revPBE predicts that Ga3InSb4 (P-43m) (remark: doubtful) has a G_VRH of 22.69 GPa, a polycrystalline Young's modulus (Hill) of 57.63 GPa, an elastic constant C11 of 64.16 GPa, an elastic constant C12 of 30.52 GPa, an elastic constant C44 of 27.73 GPa and a Hill-averaged Poisson ratio of 0.270.
r2SCAN gives rhombohedral InAlO3 (R32, no. 155) a G_VRH of 96.53 GPa, a polycrystalline Young's modulus (Hill) of 251.5 GPa, an elastic constant C11 of 376.0 GPa, an elastic constant C12 of 178.7 GPa and an elastic constant C13 of 125.9 GPa.
PET-OMat-S (machine-learned potential) predicts that TaNbC (P3m1) has a G_VRH of 101.5 GPa, a polycrystalline Young's modulus (Hill) of 263.9 GPa, an elastic constant C11 of 401.5 GPa, an elastic constant C12 of 113.7 GPa, an elastic constant C13 of 132.7 GPa and an elastic constant C33 of 419.1 GPa.
SevenNet-l3i5 (machine-learned potential) gives cubic Ba2SnRuO6 (Fm-3m, no. 225) a G_VRH of 69.79 GPa, a polycrystalline Young's modulus (Hill) of 181.1 GPa, an elastic constant C11 of 242.2 GPa, an elastic constant C12 of 102.8 GPa, an elastic constant C44 of 69.83 GPa and a Hill-averaged Poisson ratio of 0.298.
PET-OMAD-S (machine-learned potential) predicts that tetragonal SnSi5Ge6 (P-4m2, no. 115) has a G_VRH of 38.44 GPa, a polycrystalline Young's modulus (Hill) of 97.55 GPa, an elastic constant C11 of 130.2 GPa, an elastic constant C12 of 30.62 GPa, an elastic constant C13 of 50.97 GPa and an elastic constant C33 of 107.5 GPa.
PET-MAD-S 1.6 (machine-learned potential) predicts that cubic Mo6AlGa (Pm-3, no. 200) has a G_VRH of 119.2 GPa, a polycrystalline Young's modulus (Hill) of 293.6 GPa, an elastic constant C11 of 390.4 GPa, an elastic constant C12 of 78.58 GPa, an elastic constant C44 of 99.42 GPa and a Hill-averaged Poisson ratio of 0.232.
MACE-MPA-0+D3(BJ) (machine-learned potential) gives tetragonal InGaAl2P4 (P-4m2, no. 115) a G_VRH of 40.07 GPa, a polycrystalline Young's modulus (Hill) of 104.7 GPa, an elastic constant C11 of 156.2 GPa, an elastic constant C12 of 41.08 GPa, an elastic constant C13 of 73.69 GPa and an elastic constant C33 of 122.6 GPa.
PET-OMat-S (machine-learned potential) predicts that cubic rubidium lead bromide (Pm-3m, no. 221) has a G_VRH of 7.50 GPa, a polycrystalline Young's modulus (Hill) of 19.78 GPa, an elastic constant C11 of 43.15 GPa, an elastic constant C12 of 5.78 GPa, an elastic constant C44 of 3.62 GPa and a Hill-averaged Poisson ratio of 0.319.
SevenNet-l3i5 (machine-learned potential) predicts that rhombohedral LuAl3O6 (R3, no. 146) has a G_VRH of 101.5 GPa, a polycrystalline Young's modulus (Hill) of 258.6 GPa, an elastic constant C11 of 362.4 GPa, an elastic constant C12 of 157.5 GPa, an elastic constant C13 of 98.83 GPa and an elastic constant C33 of 303.9 GPa.
SevenNet-0 (machine-learned potential) gives AlIn3O6 (R32) (R3 order with 38% unlike pairs) a G_VRH of 61.47 GPa, a polycrystalline Young's modulus (Hill) of 163.6 GPa, a max. Γ phonon freq. (computed cell) of 597.6 cm^-1, an E − E(R3 order, 50% unlike pairs) of -1.271 meV atom⁻¹, a Hill-averaged Poisson ratio of 0.331 and an aggregate compressional wave velocity V_P of 6.148 km s⁻¹.
SevenNet-0 (machine-learned potential) gives LaTiSc2O6 (P-3m1) a G_VRH of 37.12 GPa, a polycrystalline Young's modulus (Hill) of 102.3 GPa, an elastic constant C11 of 193.6 GPa, an elastic constant C12 of 135.5 GPa, an elastic constant C13 of 120.4 GPa and an elastic constant C33 of 149.1 GPa.
LDA gives trigonal GaAlAs2 (P3m1, no. 156) a G_VRH of 43.15 GPa, a polycrystalline Young's modulus (Hill) of 108.4 GPa, an elastic constant C11 of 137.7 GPa, an elastic constant C12 of 48.78 GPa and an elastic constant C13 of 33.49 GPa.
SevenNet-0+D3(BJ) (machine-learned potential) gives rhombohedral Y2ScInN4 (R3m, no. 160) a G_VRH of 79.79 GPa, a polycrystalline Young's modulus (Hill) of 205.8 GPa, an elastic constant C11 of 280.4 GPa, an elastic constant C12 of 118.9 GPa, an elastic constant C13 of 100.9 GPa and an elastic constant C33 of 266.1 GPa.
Stillinger-Weber (force field) predicts that HgZnS2 (P3m1) has a G_VRH of 28.06 GPa, a polycrystalline Young's modulus (Hill) of 75.94 GPa, an elastic constant C11 of 129.8 GPa, an elastic constant C12 of 67.08 GPa, an elastic constant C13 of 63.12 GPa and an elastic constant C33 of 128.7 GPa.
PET-OMAD-S (machine-learned potential) predicts that Ti4NbN5 (C2/m) has a G_VRH of 150.7 GPa, a polycrystalline Young's modulus (Hill) of 381.4 GPa, a Hill-averaged Poisson ratio of 0.266, an aggregate compressional wave velocity V_P of 8.744 km s⁻¹, a S-wave velocity of the polycrystalline material of 4.940 km s⁻¹ and a Debye temperature from elastic constants of 771.5 K.
PBEsol gives chalcopyrite silver gallium selenide a G_VRH of 18.66 GPa, a polycrystalline Young's modulus (Hill) of 50.77 GPa, an elastic constant C11 of 79.51 GPa, an elastic constant C12 of 53.90 GPa and an elastic constant C13 of 52.39 GPa. In the lab, it shows a C11 of 80.1 GPa (inelastic neutron scattering), a C12 of 51.6 GPa (inelastic neutron scattering) and a C13 of 52.6 GPa (inelastic neutron scattering).